## In6WO12 (R-3)
GGA-PBEsol results
hydrogenic donor binding energy: 3.0 meV
orbit radius of a donor electron in the hydrogenic model: 65.6 angstrom
effective static dielectric constant seen by a point charge: 37.0

## HgRuEr4 (F-43m, #216)
r2SCAN+rVV10 results
remark: 4f levels left out
calculated band gap: 0.00 eV

## MgZn2-type Ni2U
r2SCAN meta-GGA results
remark: the magnetic order is undecided
magnetization M: 0.00 μ_B/atom
experiment: saturation moment per atom 0.0433 μB (hexagonal Laves)

## In3LaS6 (P2_1/m, #11)
r2SCAN+rVV10 results
mean atomic volume: 22.3 A^3/atom

## InSbTe3 (P2_1/m, #11)
r2SCAN+rVV10 results
bulk modulus: 30 GPa

## Rh4GdSr (F-43m, #216)
r2SCAN, from the Fermi surface results
mean plasma frequency: 4.45 eV

## half-Heusler LiZnAs (F-43m)
HSE06 hybrid DFT results
calculated band gap: 1.59 eV
experiment: band gap 1.51 eV (300 K, optical absorption edge)

## zinc-blende Ge0.5Si0.5, (110) face
r2SCAN+rVV10 results
depth of the conduction band minimum below the vacuum level in semilocal DFT: 4.30 eV
ionization energy (IE) calculated with a semilocal XC functional: 5.02 eV

## γ-MoC (P-6m2), (10-10) surface
BEEF-vdW, on RPBE's structures results
adsorption energy ΔE_O calculated with the BEEF-vdW functional: -1.21 eV
adsorption energy ΔE_N calculated with the BEEF-vdW functional: -1.10 eV
nitrogen adsorption energy minus oxygen adsorption energy with the BEEF-vdW functional: 0.11 eV

## HfSi29N40 (Pm, #6)
r2SCAN meta-GGA results
bulk modulus: 247 GPa

## Sc3Ru3BP2 (P-62m)
r2SCAN meta-GGA results
bulk modulus: 186 GPa

## Zr5BN4 (I4/m, #87)
r2SCAN meta-GGA results
calculated band gap: 0.00 eV